Calculated properties

* ordered Zr₀.₇₅Hf₀.₂₅O₂ [Amm2], -3% [100] uniaxial strain: GGA-PBE longest distance from Zr to its first shell of neighbours 2.098 Å, mean transverse strain 1.151 %
* L12 MnZn₃, keeping the TiZn₃ lattice: DFT-LDA net magnetic moment 0.65 μB/atom
* Sr2TiNbO6 [P4/mmm], +0.8% biaxial strain in the (110) plane: WC volume 12.6 Å³/atom
* Ti₃NbSi₈ [Cm]: GGA-PBE volume 14.5 Å³/atom
* ordered InP₀.₅Sb₀.₅ [P-4m2], P = 3 GPa: r²SCAN theoretical smallest direct gap 0.251 eV
* RuIrO₄ [Cmmm], (100) plane strained biaxially by -0.75%: r²SCAN lattice constant a 6.376 Å, lattice constant b 6.313 Å, lattice constant c 3.124 Å, density 9.436 g/cm³, mean distance to the nearest neighbour 1.947 Å, shortest distance from Ru to its first shell of neighbours 1.943 Å
* Cr2O3 [R-3c]: GGA-PBEsol volume 9.3 Å³/atom; vs observed: volume 9.66 Å³/atom (diffraction)
* KN₃ [P4/mmm]: GGA-PBEsol density 1.972 g/cm³, mean distance to the nearest neighbour 1.623 Å, lattice constant a 3.547 Å, lattice constant c 5.428 Å, mean distance from the K site to its 8 nearest neighbours 2.938 Å; vs observed: KN3 (body-centred tetragonal, I4/mcm): density 2.04 g/cm³
* HfSiO₄ [F-43m], keeping the TiSiO₄ lattice: PBEsol0 theoretical band gap 7.25 eV; vs observed: unstrained HfSiO4 (amorphous): band gap 6.0 eV
* Ge₂SbInTe₅ [P3m1]: rVV10 density of states within about 0.4 eV of the Fermi level 0.284 states/eV per atom
* B27 TiSi, +1.5% [010] uniaxial strain: MACE-MPA-0 (machine-learned potential) lowest optical phonon at the zone centre (negative if imaginary) 140.2 cm⁻¹
* Ga3P2Bi [I-4m2]: PET-OMAD-S (machine-learned potential) lowest optical phonon at the zone centre (negative if imaginary) 54.28 cm⁻¹
* NbSe₂, freestanding sheet, under an in-plane biaxial strain of -0.75%: GGA-PBE lowest optical phonon at the zone centre (negative if imaginary) 125.4 cm⁻¹
* YCl3 [P63/m], at 2 GPa: r²SCAN volume 22.8 Å³/atom; vs observed: YCl3 (C2/m) at ambient pressure: volume 31.05 Å³/atom (diffraction)
* Hf₂TaNi₂Si₃ [Cm], (001) plane strained biaxially by -2.4%: GGA-PBEsol (remark: doubtful) energy relative to the unstrained cell 19.52 meV/atom
* InPb2BiO6 [Fm-3m]: SevenNet-l3i5 (machine-learned potential) volume 15.3 Å³/atom
* SnGeSeTe [Pmm2], (001) plane strained biaxially by +0.75%: GGA-PBEsol lowest optical phonon at the zone centre (negative if imaginary) 22.89 cm⁻¹
* In2GaSb2Bi [Imm2], -3% uniaxial strain along [001]: DFT-LDA (remark: doubtful) energy relative to the unstrained cell 3.389 meV/atom
* PbO₂ [P4₂/mnm], keeping the CrO₂ lattice: GGA-PBEsol theoretical band gap 2.12 eV; vs observed: unstrained PbO2 (β, P42/mnm): optical gap 1.7 eV
* Ga₂AlInO₆ [R3], -3% (0001) biaxial strain, out-of-plane dimension fixed: GGA-PBE mean distance to the nearest neighbour 1.913 Å, shortest distance from Ga to its first shell of neighbours 1.911 Å, longest distance from Ga to its first shell of neighbours 2.070 Å
* SrZrC4 [C2/m]: GGA-PBEsol density of states at the Fermi level 0.273 states/eV per atom
* NbP [I4₁md], P = 5 GPa: GGA-PBEsol lattice constant a 3.299 Å, lattice constant c 11.15 Å, density 6.781 g/cm³, mean distance to the nearest neighbour 2.497 Å, shortest distance from Nb to its first shell of neighbours 2.497 Å, longest distance from Nb to its first shell of neighbours 2.505 Å; vs observed: NbP (β, I41md) at ambient pressure: density 6.48 g/cm³; NbP (β, NbAs type, I41md) at ambient pressure: a = 3.334, c = 11.378 Å
* CrNiSe₂ [P-3m1], P = 2.5 GPa: GGA-PBE net magnetic moment 0.55 μB/atom
* Mo₂RuCu [P4mm]: LAK density of states within about 0.2 eV of the Fermi level 0.861 states/eV per atom, mean Fermi velocity 2.869 10⁵ m/s